| Formula | Symmetry | Case | experiment | Theory | Remark | Calculated energy gap [eV] |
|---|---|---|---|---|---|---|
| rock-salt gallium nitride | - | (110) biaxial strain, ε = +3% | unstrained GaN (hexagonal, P63mc): band gap = 3.4 eV | HISS | - | 2.04 |
| IrAsTe | P2_13 | - | - | WC | - | 0.83 |
| GaAl2P2As | P3m1 | at 1 GPa | - | mTASK | - | 2.53 |
| Ge2Te2SSe | Cm | - | - | optB88-vdW | - | 0.00 |
| BiAlPAs | R3m | - | - | HSE06 | - | 0.00 |
| Cs2HfBr6 | R-3m | - | - | HSE06 | - | 4.41 |
| Ca2La2O2S3 | C2/m | - | - | HSE06 | - | 3.11 |
| ZnSc2O4 spinel | - | - | - | revM06 | - | 6.93 |
| FeNi5 | P2/m | - | - | HSE12 | - | 0.00 |
| SrCuO2 | Cmcm | - | band gap = 1.42 eV (single crystal, 300 K, polarized absorption) | PBEsol | - | 0.00 |
| MgZnGeS4 | I-4 | uniaxial ε_[110] = +2.4%, ε⊥ = 0 | - | PBEsol | - | 2.19 |
| Sc2SiGeO7 | Cm | -2.25% biaxial strain in (001), no Poisson relaxation | - | HSE06 | - | 6.75 |
| AgInCl4 | I-4 | at 6 GPa | - | LDA | - | 1.81 |
| BaPdO3 | P6_3mc | -2.4% strain applied along the [11-20] axis | - | B3PW91 | - | 3.53 |
| silver(III) oxide (Ag2O3) | Fdd2 | +1.5% strain applied along the [001] axis | - | DD-RSH-CAM+SOC | - | 2.28 |
| Sr4TiSnO8 | C2/m | - | - | DD-r2SCANH | - | 5.98 |
| Rb2HfBr4I2 | C2/m | -2.4% uniaxial strain along [010] | - | PBEsol | - | 2.75 |
| Hf2RuPd | P4/mmm | - | - | MS-PBEl | - | 0.00 |
| beta′-molybdenum trioxide | - | - | MoO3 (α): band gap = 3.0 eV (approximate, reported values vary from 2.7 to 3.2 eV) | HSE06 | doubtful | 2.71 |
| Y2LuInO | P4/mmm | at 15 GPa | - | LDA | - | 0.00 |
| Er2BiTe | R-3m | - | - | HSE06 | - | 0.00 |
| TlAsTe2 | R3m | - | TlAsTe2 (amorphous): optical gap = 0.62 eV (300 K) | HSE12s | - | 0.29 |
| AgCuCdSiSe4 | I-4 | +2.4% uniaxial strain along [110] | - | r2SCAN+D3(BJ) | - | 0.62 |
| SrHfIr2Al | I-4m2 | - | - | LDA | - | 0.00 |